At the LDA level, orthorhombic Al2In2BiAs2Sb (Pmm2) (-3% [010] uniaxial strain, lateral dimensions fixed) shows a calculated band gap of 0.00 eV.
According to PBE+D3(BJ), CdI2-type iridium ditelluride (+1% (0001) biaxial strain) (remark: without LO-TO splitting) has an ω_max(Γ) of 174 cm-1.
According to PET-MAD-S 1.6 (machine-learned potential), rhombohedral ordered PbSe0.25Te0.75 (R-3m) (uniaxial strain ε = +3% along [11-20]) has a mean atomic volume of 34.0 Å3/atom.
At the PBEsol+D3(BJ) level, monoclinic Cu3Zn2Al5 (Cm) (uniaxial strain ε = -2.4% along [001]) shows a density of electronic states g(E) within roughly 0.2 eV on either side of the Fermi level of 0.236 states/eV per atom.
According to PBE, orthorhombic FeCoPtNi (Pmmm) (remark: doubtful) has a ⟨vF⟩ of 3.517 10⁵ m/s.
According to rVV10, orthorhombic silver nitrite (Imm2) (uniaxial strain ε = +2.4% along [100]) has a minimum optical phonon frequency ω_min at the Γ point (imaginary modes negative) of 50.36 cm-1.
At the PBE+D3(BJ) level, HfTiPtSe6 (P3m1) (+4.5% biaxial strain in the (0001) plane) shows an energy difference ΔE with respect to the unstrained lattice of 36.93 meV atom⁻¹ and a ⟨σ∥⟩ (tension positive) of 5.771 GPa.
According to HSE06@PBE, GeSi7 (P-43m) (-2.25% biaxial strain in the (001) plane) has a calculated smallest valence-to-conduction band gap at the same k-point of 0.744 eV.
At the MACE-MPA-0 (machine-learned potential) level, hexagonal LiPbGe (P63/mmc) (remark: doubtful: the cell is unstable against strain in DFT) shows a single-crystal elastic constant C11 of 39.90 GPa, a single-crystal elastic constant C12 of 59.46 GPa, a single-crystal elastic constant C13 of 10.20 GPa, a single-crystal elastic constant C33 of 73.39 GPa and a single-crystal elastic constant C44 of 6.67 GPa.
According to PW91+SOC, rhombohedral InGaNAs (R3m) (remark: doubtful: the k-mesh, or the interpolation on it, may be too coarse) has a density of electronic states g(E) within roughly 0.2 eV on either side of the Fermi level of 0.101 states/eV per atom.
According to PBE, hexagonal HfTaN2 (P-6m2) (remark: without LO-TO splitting) has an ω_max(Γ) of 583 cm-1.
At the PBEsol level, tetragonal cuprous aluminate (I-42d) (+2.4% (001) biaxial strain) shows a ⟨σ∥⟩ (tension positive) of 3.237 GPa.
At the PBEsol level, tetragonal ordered PbZr0.5Ti0.5O3 (P4/mmm) shows a reciprocal of the direction-averaged inverse hole effective mass of 0.431 m0.
At the SevenNet-l3i5 (machine-learned potential) level, SrCeCuO4 (I4mm) shows a minimum optical phonon frequency ω_min at the Γ point (imaginary modes negative) of -120.4 cm-1.
According to PBE, trigonal ordered Mg0.5Zn0.5S0.5Se0.5 (P3m1) has a reciprocal of the direction-averaged inverse hole effective mass of 0.462 m0.
At the PBEsol level, orthorhombic Ta2HfSi6 (C222) shows a formation energy per atom of -0.60 eV per atom.
According to PBEsol, B20 RuGe (-1.5% (001) biaxial strain) has a density ρ of 10.38 g/cm³, a mean nearest-neighbour (NN) spacing of 2.443 angstrom, a d_min(Ge–first shell) of 2.443 angstrom, a first-shell Ge bond distance (max.) of 3.018 angstrom and a (001) out-of-plane strain of 1.841 %.
At the MACE-MPA-0+D3(BJ) (machine-learned potential) level, wolframite-type scandium tantalate shows a formation energy per atom of -3.41 eV per atom.
According to PBEsol, tetragonal Na2CaOF2 (P4/mmm) (-1% (001) biaxial strain) has a calculated smallest valence-to-conduction band gap at the same k-point of 2.213 eV.
According to PBE, monoclinic HfNb2N3 (C2/m) (remark: doubtful: it includes the strain energy of another functional's geometry) has a formation energy per atom of -1.29 eV per atom.
In experiments on unstrained ZrO2 (monoclinic, P21/c), the smallest direct gap is 5.3 eV (electron energy loss spectroscopy). At the HSE06 level, orthorhombic zirconium dioxide (Pca21) ((100) biaxial strain, ε∥ = +2%, ε⊥ = 0) shows a calculated smallest valence-to-conduction band gap at the same k-point of 5.621 eV.
At the LDA level, orthorhombic Cu4In3Sn (Pmm2) shows a calculated band gap of 0.00 eV.
At the WC level, Hg2SSe (P3m1) (-3% biaxial strain in the (0001) plane, other dimensions held) shows a minimum optical phonon frequency ω_min at the Γ point (imaginary modes negative) of 10.28 cm-1.
In experiments on unstrained LaFeO3 (Pnma), the ordered moment is 3.77 μB (powder, for Fe, time-of-flight neutron diffraction). At the PBEsol level, cubic lanthanum ferrite (Pm-3m) (lattice fixed to that of SrFeO3) shows a density of electronic states g(E) within roughly 0.2 eV on either side of the Fermi level of 0.484 states/eV per atom, a spin polarization near the Fermi level of -64.69 % and a maximum local spin moment of 2.363 Bohr magnetons.
Measurements on CuSbS2 (Pnma) find a smallest direct gap of 1.41 eV (orthorhombic chalcostibite, powder, UV-VIS-NIR diffuse reflectance). At the PBE level, chalcostibite copper antimony disulfide shows a calculated smallest valence-to-conduction band gap at the same k-point of 0.845 eV.
According to vdW-DF, trigonal ordered W0.5Mo0.5Se1.5Te0.5 (P3m1) (remark: doubtful: it includes the strain energy of another functional's geometry) has a formation energy per atom of -0.26 eV per atom.
According to PET-OMat-S (machine-learned potential), ScGaAl2N4 (P3m1) has a bulk modulus B of 165 GPa.
According to PBE, rhombohedral ordered YSc0.5Al0.5N2 (R-3m) has a unit-cell parameter a of 3.282 angstrom, a c lattice constant of 31.77 angstrom, a density ρ of 5.139 g/cm³, a mean nearest-neighbour (NN) spacing of 2.279 angstrom, a d_min(Al–first shell) of 2.200 angstrom and a first-shell Al bond distance (max.) of 2.200 angstrom.
At the MACE-MPA-0 (machine-learned potential) level, Pb2AlNbO6 (Amm2) shows a VRH shear modulus G of 43.76 GPa and a Hill-averaged Young's modulus of 115.9 GPa.
At the PBE+D3(BJ) level, monoclinic indium monoselenide (uniaxial strain ε = +2.25% along [010]) shows a mean atomic volume of 26.0 Å3/atom.
According to LDA, rhombohedral ordered Ga1.5Al0.5O3 (R3) (+2% (0001) biaxial strain) has a reciprocal of the direction-averaged inverse hole effective mass of 1.631 m0, an energy difference ΔE with respect to the unstrained lattice of 11.83 meV atom⁻¹ and a ⟨σ∥⟩ (tension positive) of 9.904 GPa.
According to SevenNet-l3i5 (machine-learned potential), monoclinic ZrMoSi4 (P2) has a minimum optical phonon frequency ω_min at the Γ point (imaginary modes negative) of 86.33 cm-1.